formula, space group, case, experimental value, theory, remark, result
NaSnP, P63mc, -, "band gap = 0.95 eV (powder, diffuse reflectance)", DFT (LDA), -, computed band gap 0.5 eV
RhAl5, "Amm2, #38", "neutral rhodium on the aluminum site (site 3 of 5), 36-atom cell", -, DFT-PBE, -, density of states within about 0.4 eV of the Fermi level 0.358 states/eV per atom
InAl2N3, "P3m1, #156", "oxygen-for-nitrogen substitution (site 4 of 6), 1 in 18", -, DFT-PBEsol, doubtful, net spin moment of the cell 0.119 μB; largest spin moment on one atom 0.007 μB
elemental tin (Sn), -, "(111)-oriented film, about 8 Å thick", -, DFT-PBEsol, -, work function 3.7 eV
cubic double perovskite barium yttrium niobate (110), -, 12.0 Å film, -, DFT-PBEsol, -, electron affinity 2.7 eV
1T-TiSSe, -, "nanosheet, 2 layers", -, DFT (LDA), doubtful, work function 5.7 eV
WAlN2 (11-20), "P3m1, #156", 4.5 Å film, -, DFT-PBE, -, mean distance to the nearest neighbour 1.877 Å; distance between the film's outermost nuclei 3.239 Å; shortest distance between two atoms 1.833 Å
AlGaPAs, "Pmc21, #26", -, -, MACE-MPA-0 (machine-learned potential), -, formation energy -0.5 eV/atom
rutile (titanium(IV) oxide), -, "neutral oxygen self-interstitial, 24-atom cell", "undoped TiO2 (rutile, P42/mnm): band gap = 3.03 eV (bulk)", PW91, -, computed widest gap near the Fermi level 2.050 eV; computed gap between filled and empty levels 2.050 eV
ZnSnSi2O7, C2, "Sb substituting for Si, 1 in 6", -, PBE+D3, doubtful, net spin moment of the cell 0.926 μB
monoclinic gallium sesquioxide (100), -, 12.1 Å film, -, PW91, doubtful: it includes the strain energy of another functional's geometry, surface energy 0.5 J/m2
titanium disulphide (TiS2), "P-3m1, #164", "nanosheet, 2 layers", -, PBE+D3(BJ), -, cleavage energy 0.6 J/m2
Mg2GeSiO6, "R3, #146", -, -, HSE06@PBE, -, computed band gap 6.2 eV
Ni2GeSi (010), "Pmc21, #26", 17.2 Å film, -, DFT (r2SCAN), -, computed band gap 0.0 eV
Zn6S2Se3Te, Pm, "Cl substituting for Se (site 3 of 3), 1 in 6", -, MACE-MPA-0+D3(BJ) (machine-learned potential), -, substitution energy 0.1 eV
Ta4NbC5, "R-3m, #166", "tungsten-for-tantalum substitution (site 1 of 2), 8.33% W", -, DFT (LDA), -, density of states within about 0.4 eV of the Fermi level 0.334 states/eV per atom
scandium orthoaluminate perovskite (001), -, 5.0 Å film, -, MS2, -, electron affinity 2.6 eV
LaRu3GeSi, "P-6c2, #188", "arsenic-for-germanium substitution, 16.7% As", -, DFT-PBEsol, -, density of states within about 0.4 eV of the Fermi level 0.801 states/eV per atom
Cd, Fm-3m, "(111) surface, 17.7 Å film", Cd (P63/mmc): work function = 4.08 eV, PW91, -, work function 4.0 eV
VNbCN, "P3m1, #156", -, -, DFT-PBE, doubtful: it includes the strain energy of another functional's geometry, formation energy -0.7 eV/atom
Pb5S3Te2, R-3m, "(11-20) surface, 6.5 Å film", -, DFT (LDA), doubtful: it includes the strain energy of another functional's geometry, surface energy 0.6 J/m2
W3MoSi8, "C2/m, #12", "gallium-for-silicon substitution (site 1 of 3), 1 in 24", -, DFT-PBE, -, lattice constant a 9.127 Å; lattice constant b 9.125 Å; lattice constant c 4.564 Å; mean distance from the doped site to its 10 nearest neighbours 2.659 Å; change in volume per atom 0.492 %
RuCuGa4, "Pmmm, #47", "platinum-for-ruthenium substitution, 1 in 4", -, WC, -, density of states within about 0.4 eV of the Fermi level 0.343 states/eV per atom
diiron trioxide (Fe2O3), "R-3c, #167", "(0001) face, 6.6 Å film", "Fe2O3 (hematite, R-3c): band gap = 2.1 eV (n-type)", DFT-PBE, -, computed band gap 0.0 eV